{"compound": "tetragonal Ag2ZnO4", "space_group": "I41/amd", "system": "with the lattice vectors of Cu2ZnO4", "method": "DFT (PBEsol)", "remark": "without LO-TO splitting", "highest Γ-point phonon frequency [cm-1]": 710}
{"compound": "trigonal TaTi2CN2", "space_group": "P3m1", "method": "MACE-MPA-0 (machine-learned potential)", "remark": "without LO-TO splitting", "highest Γ-point phonon frequency [cm-1]": 547}
{"compound": "GaAs (gallium(III) arsenide)", "system": "biaxial ε∥ = -2%, (001) plane", "method": "MACE-MPA-0 (machine-learned potential)", "remark": "without LO-TO splitting", "highest Γ-point phonon frequency [cm-1]": 255, "observed": "unstrained GaAs (F-43m): highest zone-centre phonon 269.1 cm⁻¹ (polycrystal, 295 K, micro-Raman)"}
{"compound": "AlGaN2", "space_group": "P3m1", "method": "DFT (PBEsol)", "remark": "without LO-TO splitting", "highest Γ-point phonon frequency [cm-1]": 699}
{"compound": "BaSrTi2O6", "space_group": "P4mm", "system": "+1.2% uniaxial strain along [100]", "method": "rigid-ion Morse (force field)", "remark": "without LO-TO splitting", "highest Γ-point phonon frequency [cm-1]": 695}
{"compound": "CdZnSeTe", "space_group": "Pmm2", "system": "+2% biaxial strain in the (001) plane", "method": "PET-MAD-S 1.6 (machine-learned potential)", "remark": "without LO-TO splitting", "highest Γ-point phonon frequency [cm-1]": 180}
{"compound": "B2 MgLi", "space_group": "Pm-3m", "method": "DFT (PBEsol)", "remark": "without LO-TO splitting", "highest Γ-point phonon frequency [cm-1]": 325}
{"compound": "rhombohedral In2NAs", "space_group": "R3m", "system": "biaxial ε∥ = -2%, (0001) plane", "method": "PET-OMat-S (machine-learned potential)", "remark": "without LO-TO splitting", "highest Γ-point phonon frequency [cm-1]": 451}
{"compound": "cubic ordered Sn0.125Ge0.875", "space_group": "P-43m", "method": "DFT (PBE)", "remark": "without LO-TO splitting", "highest Γ-point phonon frequency [cm-1]": 257, "observed": "Sn0.125Ge0.875 (alloy, diamond cubic, biaxially strained, Fd-3m): highest zone-centre phonon 291.1 cm⁻¹ (film, 300 K, Raman spectroscopy)"}
{"compound": "orthorhombic CuBiF4", "space_group": "Cmmm", "method": "RPBE", "remark": "doubtful: it relaxed to a cell whose proportions differ from the given one's by over 8%; without LO-TO splitting", "highest Γ-point phonon frequency [cm-1]": 391}
{"compound": "rhombohedral Li3BiSe3", "space_group": "R3c", "method": "DFT (PBEsol)", "remark": "without LO-TO splitting", "highest Γ-point phonon frequency [cm-1]": 402}
{"compound": "tetragonal ordered Ca0.5Sr0.5TiO3", "space_group": "P4mm", "method": "DFT (PBEsol)", "remark": "without LO-TO splitting", "highest Γ-point phonon frequency [cm-1]": 810}
{"compound": "rhombohedral CuSbSe2 (copper antimony diselenide)", "space_group": "R3m", "method": "SevenNet-0 (machine-learned potential)", "remark": "without LO-TO splitting", "highest Γ-point phonon frequency [cm-1]": 189, "observed": "CuSbSe2 (Pnma): highest zone-centre phonon 223.1 cm⁻¹ (film, far-infrared FTIR)"}
{"compound": "4H-SiC", "space_group": "P63mc", "system": "at 2.5 GPa", "method": "GFN1-xTB (tight binding)", "remark": "without LO-TO splitting", "highest Γ-point phonon frequency [cm-1]": 772, "observed": "SiC (3-layer polytype, F-43m) at ambient pressure: highest zone-centre phonon 795 cm⁻¹ (Raman)"}
{"compound": "orthorhombic TiCu", "space_group": "Pmma", "method": "DFT (PBE)", "remark": "without LO-TO splitting", "highest Γ-point phonon frequency [cm-1]": 264}
{"compound": "cubic ZrZn3", "space_group": "Fm-3m", "method": "r2SCAN meta-GGA", "remark": "without LO-TO splitting", "highest Γ-point phonon frequency [cm-1]": 214}
{"compound": "cubic SrPbTiSnSe6", "space_group": "F-43m", "method": "MACE-MPA-0 (machine-learned potential)", "remark": "without LO-TO splitting", "highest Γ-point phonon frequency [cm-1]": 224}
{"compound": "hexagonal TiSiO4 (titanium orthosilicate)", "space_group": "P63mc", "method": "rigid-ion Morse (force field)", "remark": "without LO-TO splitting", "highest Γ-point phonon frequency [cm-1]": 1058}
{"compound": "PbPt2O3", "space_group": "Cmmm", "method": "MACE-MPA-0 (machine-learned potential)", "remark": "without LO-TO splitting", "highest Γ-point phonon frequency [cm-1]": 602}
{"compound": "YTaO4", "space_group": "Pmn21", "method": "SevenNet-l3i5 (machine-learned potential)", "remark": "without LO-TO splitting", "highest Γ-point phonon frequency [cm-1]": 932, "observed": "YTaO4 (C2/c): highest zone-centre phonon 825 cm⁻¹ (powder, Raman at room temperature)"}
{"compound": "TaNbS8", "space_group": "P422", "method": "PET-OMat-S (machine-learned potential)", "remark": "without LO-TO splitting", "highest Γ-point phonon frequency [cm-1]": 386}
{"compound": "2H delafossite copper gallium oxide", "system": "biaxial ε∥ = +1%, (0001) plane", "method": "DFT (PBEsol)", "remark": "without LO-TO splitting", "highest Γ-point phonon frequency [cm-1]": 744, "observed": "unstrained CuGaO2 (rhombohedral delafossite, R-3m): highest zone-centre phonon 729 cm⁻¹ (Raman spectroscopy)"}
{"compound": "AgGaSeTe", "space_group": "Fmmm", "method": "MACE-MPA-0 (machine-learned potential)", "remark": "without LO-TO splitting", "highest Γ-point phonon frequency [cm-1]": 248}
{"compound": "tetragonal SiO2 (silicon dioxide)", "space_group": "I41/amd", "method": "r2SCAN meta-GGA", "remark": "without LO-TO splitting", "highest Γ-point phonon frequency [cm-1]": 942, "observed": "SiO2 (P42/mnm): highest zone-centre phonon 966.2 cm⁻¹ (Raman)"}
{"compound": "hexagonal Na2MgSn", "space_group": "P63/mmc", "system": "biaxial ε∥ = -1.5%, (0001) plane", "method": "DFT (PBEsol)", "remark": "without LO-TO splitting", "highest Γ-point phonon frequency [cm-1]": 226}
{"compound": "rhombohedral GeO2 (germania)", "space_group": "R32", "method": "DFT (PBE)", "remark": "without LO-TO splitting", "highest Γ-point phonon frequency [cm-1]": 926, "observed": "GeO2 (rutile, P42/mnm): highest zone-centre phonon 870 cm⁻¹ (single crystal, nonpolarized backscattering Raman)"}
{"compound": "orthorhombic BN (boron nitride)", "space_group": "Fmm2", "system": "ε_[010] = -1%, uniaxial", "method": "rev-vdW-DF2", "remark": "without LO-TO splitting", "highest Γ-point phonon frequency [cm-1]": 1347, "observed": "unstrained BN (hexagonal, AA' stacking, P63/mmc): highest zone-centre phonon 1367 cm⁻¹ (infrared spectroscopy)"}
{"compound": "tungstenite (tungsten disulphide)", "space_group": "P63/mmc", "method": "GFN1-xTB (tight binding)", "remark": "doubtful: it relaxed to a cell whose proportions differ from the given one's by over 8%; without LO-TO splitting", "highest Γ-point phonon frequency [cm-1]": 450, "observed": "highest zone-centre phonon 438 cm⁻¹ (at 300 K, by infrared reflectance, on a pressed pellet)"}
{"compound": "GaAlAsSb", "space_group": "R3m", "method": "r2SCAN meta-GGA", "remark": "without LO-TO splitting", "highest Γ-point phonon frequency [cm-1]": 325}
{"compound": "NbTaRuCo5", "space_group": "Pmm2", "method": "MACE-MPA-0 (machine-learned potential)", "remark": "without LO-TO splitting", "highest Γ-point phonon frequency [cm-1]": 230}
{"compound": "trigonal BAlN2", "space_group": "P3m1", "method": "DFT (PBEsol)", "remark": "without LO-TO splitting", "highest Γ-point phonon frequency [cm-1]": 1020}
{"compound": "AgNO2", "space_group": "Imm2", "method": "r2SCAN meta-GGA", "remark": "without LO-TO splitting", "highest Γ-point phonon frequency [cm-1]": 1321}